Simulation summary

| Crystal | Space group | Case | Method | Remark | Result | expt. |
|---|---|---|---|---|---|---|
| InGaZnO₄ in the amorphous state | - | Ga atom (bonded to 4 O; 3.42 Å from the defect) at an O vacancy (charge +2; the missing O was bonded to 1 In and 3 Zn; nearest metals Zn at 2.0 Å, Zn at 2.1 Å, In at 2.3 Å, Zn at 2.6 Å and In at 3.2 Å) | r2SCAN | such values missed their lab check; a learned potential made the glass | quadrupole coupling C_Q of ⁷¹Ga -18.7 MHz; field-gradient asymmetry η 0.84 | - |
| the reaction CH3CH* → CH2CH* + H* on Pt(111) | - | - | optB88-vdW//rev-vdW-DF2 | not checked against measurements | reaction energy (each species adsorbed separately) -0.12 eV | - |
| F atom loss from gas-phase ScF₂⁻ to give ScF⁻ | - | - | ωB97M-V//ωB97X-D3(BJ) | not checked against measurements | dissociation energy at 0 K 6.69 eV | - |
| P-substituted 2H-MoS₂ (P63/mmc, 2.08% of S replaced, N_P = 7.7×10²⁰ cm⁻³) | - | bulk layered crystal, periodic array of neutral dopants, at the undoped r2SCAN+rVV10 lattice, no spin-orbit coupling | LAK on r2SCAN+rVV10 geometries | not checked against measurements | dopant scattering potential for holes (rms matrix element times cell volume, between states 0.66 Å⁻¹ apart and 0.62 eV from the band edge) 99 eV Å³ | - |
| atomic F adsorbed on hydroxylated monoclinic HfO2(001), with 7.6 bridging OH per nm² | - | coverage 0.95 per nm² | r2SCAN+rVV10 | not checked against measurements; a bond of the surface opens | adsorption energy (negative if bound) -2.74 eV; adsorption energy (against half a free F2 molecule) -1.87 eV | - |
| gas-phase reaction [Mg(SiH3)2]2 → 2 Mg(SiH3)2 | - | - | a collision-limit estimate on r2SCAN-D4//PBE0-D3(BJ) | not checked against measurements | log10 of an upper bound on the high-pressure rate constant in s⁻¹ (200 °C) 8.3; log10 of an upper bound on the high-pressure rate constant in s⁻¹ (300 °C) 10.1; log10 of an upper bound on the high-pressure rate constant in s⁻¹ (400 °C) 11.4 | - |
| PH3 adsorbed on bare Cu2O(111) | - | coverage 0.81 per nm², intact | r2SCAN+rVV10 | distant slab atoms move, so it may depend on the cell's size; the surface is metastable, as it has a lower form | net Bader charge on the adsorbate 0.22 e; vacuum level shift on adsorption -0.75 eV | - |
| P substituting for Si at the coincidence interface of C54 TiSi2(001) with Ru(0001) | - | one solute atom per 0.79 nm², matched at 1:3 surface cells, rotated by 29.9°, Ru strained by 2% and 1.4%, with a the shortest axis and c the longest | PBEsol | the same calculation in r2SCAN missed its lab check; an idealized interface, with no sites tried inside the Ru; the conductor would break within itself first | Rice-Wang change in the work of separation per solute atom (negative if embrittling) (solute on the TiSi2 fracture surface) -0.03 eV | - |
| hexagonal La₂O₃ | - | O-site B (BO), on the 1a site with 6 La + 6 O neighbours at a mean 2.94 Å, with the pure elements as reservoirs | HSE06 | an unsure finite-size correction; not checked against measurements | formation energy with Fermi level in mid gap 3.63 eV; most stable charge with Fermi level in mid gap 5 e; formation energy with Fermi level at valence band top (charge +5) -9.55 eV | - |
| amorphous Si₃N₄ with 4.3 NH₂ and 4.3 NH per 100 Å² of surface | - | reaction N-[C2H6ClSi]* + HfCl4 → N-HfCl3* + [C2H6ClSi]Cl at a full inhibitor layer of dichlorodimethylsilane (bound by SiMe2Cl2 + H* → SiC2H6Cl* + HCl; 2.6 per nm²), 1.16 nm² cell | ωB97M-V//r2SCAN+rVV10 | not checked against measurements; a higher saddle may lie on the way; its edge-sharing tetrahedra may be unusually reactive; one patch of a glass that a learned potential made; the slab has a lower form | transition-state energy (relative to the separated reactants) 2.16 eV; activation barrier (from the adsorbed state) 2.95 eV | - |
| Mo | Im3̄m | in shear on (123) along [11-1], other stresses relaxed | r2SCAN | - | distance between the Mo-Mo neighbours that the load stretches most (at 17.5% shear strain) 2.994 Å; distance between the Mo-Mo neighbours that the load stretches most (at 21% shear strain) 3.052 Å; distance between the Mo-Mo neighbours that the load stretches most (at 24.5% shear strain) 3.104 Å; distance between the Mo-Mo neighbours that the load stretches most (at 26.2% shear strain) 3.128 Å; distance between the Mo-Mo neighbours that the load stretches most (at 28% shear strain) 3.149 Å | - |
| gas-phase ion-pair formation e⁻ + AlCl2(OPh) → AlCl(OPh)⁺ + Cl⁻ + e⁻ | - | - | PBE0-D3(BJ)//ωB97X-D3(BJ) | not checked against measurements | thermochemical threshold energy at 0 K 8.90 eV | - |
| gas-phase dissociative electron attachment e⁻ + tBuNHNH2 → NHtBu + NH2⁻ | - | parent molecule: tert-butylhydrazine | PBE0-D3(BJ)//ωB97X-D3(BJ) | not checked against measurements | thermochemical threshold energy at 0 K 2.09 eV | - |
| (131) twin interface in C54-phase TiSi₂ | - | with a the shortest axis and c the longest | r2SCAN | - | shortest Si-Si distance 2.42 Å; shortest Si-Ti distance 2.49 Å; shortest Ti-Ti distance 3.11 Å | - |
| reaction Mo((CH3)3CN)2(N(CH3)2)* → Mo((CH3)3CN)2* + N(CH3)2* on Si-terminated hexagonal MoSi2(10-11) | - | - | optB88-vdW//rev-vdW-DF2 | the same calculation in rev-vdW-DF2 missed its lab check | activation barrier from the adsorbed reactant 0.27 eV | - |
| gas-phase dissociative electron attachment e⁻ + Ti(CH2SiMe3)Cl3 → Ti(CH2SiMe3)Cl2⁻ + Cl | - | - | r2SCAN-D4//ωB97X-D3(BJ) | not checked against measurements | thermochemical threshold energy at 0 K 2.98 eV | - |
| reaction MgCl(NH₂)(g) + e⁻ → MgCl⁺(g) + NH₂⁻(g) + e⁻ | - | - | ωB97M-V//ωB97X-D3(BJ) | not checked against measurements | thermochemical threshold energy at 0 K 10.56 eV | - |
| Pd3Si-terminated Fe2P-type Pd2Si(0001) / 7.4 Cl atoms per nm² / Pd3Si2-terminated Fe2P-type Pd2Si(0001) junction | - | listed from the bottom up, close-packed rows parallel, the two leads aligned | r2SCAN | an idealized interface | mean Bader charge of the interlayer's Cl atoms -0.57 e; shortest Cl-Si distance 2.11 Å; shortest Cl-Pd distance 2.49 Å | - |
| Pd₂B | Pnnm | - | rev-vdW-DF2 | - | volume 12.7 Å³ per atom | volume = 12.47 Å³/atom (diffraction) |
| indium zinc oxide (amorphous, 1 In per 1 Zn) | - | In atom (neighbours O at 2.08, 2.14, 2.15, 2.17 and 2.24 Å; nearest metal In at 3.16 Å; 2.18 Å from the defect) at an O vacancy (charge +1; the missing O was bonded to 4 In; nearest metals In at 1.9 Å, In at 2.2 Å, In at 2.7 Å, In at 2.7 Å and Zn at 3.1 Å) | r2SCAN | a learned potential made the glass; it may ionize in a larger cell; this form is never the stable one in HSE06 | net s spin on the atom (in its PAW sphere) 0.014 electrons; net p spin on the atom (in its PAW sphere) 0.011 electrons; net d spin on the atom (in its PAW sphere) 0.004 electrons | - |
| LaOs₂B₂ | Fddd | r2SCAN structure, axes a < b < c | PBEsol | - | product ρλ of resistivity and mean free path (constant mean free path, along a) 41.6 ×10⁻¹⁶ Ω m²; product ρλ of resistivity and mean free path (constant mean free path, along b) 20.5 ×10⁻¹⁶ Ω m²; product ρλ of resistivity and mean free path (constant mean free path, along c) 20.0 ×10⁻¹⁶ Ω m²; product ρλ of resistivity and mean free path (constant mean free path, from the conductivity's mean over directions) 24.4 ×10⁻¹⁶ Ω m² | - |
| reaction SiH2OCH(CH2N(CH3)2)(CH3)* → SiHOCH(CH2N(CH3)2)(CH3)* + H* on Ni/Si-terminated NiSi(010) (axes b < a < c) | - | - | rev-vdW-DF2 | further bonds break past the saddle | Si-H distance in the transition state (breaking bond) 2.33 Å; magnitude of the transition state's imaginary frequency (rigid slab) 357 cm-1; net Bader charge on the adsorbate in the transition state -0.39 e; zero-point correction to the forward barrier -0.05 eV | - |
| an interstitial N2 molecule in amorphous In-Ga-Zn oxide (In:Ga:Zn = 1:2:1) | - | at a site beside a void where it rests at charge 0 as an N2 molecule, with N bonded to no metal, and N bonded to In at 2.50 Å, Fermi level at the conduction band minimum, against N2 gas | r2SCAN | a learned potential made the glass; not checked against measurements; without dispersion; one site in one model | formation energy (charge 0) 0.47 eV | - |
| zinc-blende GaAs | F4̄3m | C in an interstitial position (Cᵢ) | HSE06 | - | distance from the C atom to its nearest neighbour, Ga (charge +1) 1.90 Å; distance from the C atom to its nearest neighbour, As (charge 0) 1.83 Å; distance from the C atom to its nearest neighbour, As (charge -1) 1.87 Å | - |